Simulation summary

According to HSE06 hybrid DFT, Ga₃InP₂As₂ (space group #160) has a volume of 23.0 Å³ per atom.

At the DFT-LDA level, TlCs₄Br₅ (space group #79) (+0.5% (001) biaxial strain) shows a volume of 40.4 Å³ per atom.

According to r2SCAN+D3(BJ)-ATM, AgMgCl₃ (space group #148) (+3% (0001) biaxial strain) has a volume of 22.2 Å³ per atom.

At the HSE12s level, LuLaSeS (space group #8) shows a volume of 23.7 Å³ per atom.

At the DFT (PBEsol) level, AlAs ([110] axis strained uniaxially by -1.5%) shows a volume of 22.7 Å³ per atom. In experiments on unstrained AlAs (F-43m), the volume is 22.67 Å³/atom (diffraction).

At the SOGGA level, CuIrRuTa (space group #47) shows a volume of 13.9 Å³ per atom.

According to HSE12, In4Sn (space group C2/m) has a volume of 26.7 Å³ per atom.

At the r2SCAN+D3(BJ) level, K4ZnBiSb (space group R3m) shows a volume of 42.5 Å³ per atom.

At the r2SCAN meta-GGA level, B3AlP3As (space group Amm2) (at 1.5 GPa) shows a volume of 14.2 Å³ per atom.

At the r2SCAN meta-GGA level, Sn₂Mn₂Ba (space group #139) shows a volume of 26.6 Å³ per atom.

According to DFT-LDA, Mo6IrAl (space group Pm-3) has a volume of 14.7 Å³ per atom.

At the MACE-MPA-0 (machine-learned potential) level, A15 Nb3Sn (space group Pm-3n) shows a volume of 19.0 Å³ per atom. Experiment gives it a volume of 18.33 Å³/atom (diffraction).

At the DFT (PBEsol) level, Ga4N3P (space group P-43m) shows a volume of 13.3 Å³ per atom.

At the DFT (PBEsol) level, VTaCu₆Se₈ (space group #115) shows a volume of 21.4 Å³ per atom.

According to DFT (PBEsol), NaCuC2 (space group P4/mmm) has a volume of 17.0 Å³ per atom.

According to DFT-LDA, MgTiCu2 (space group P4/mmm) has a volume of 14.1 Å³ per atom.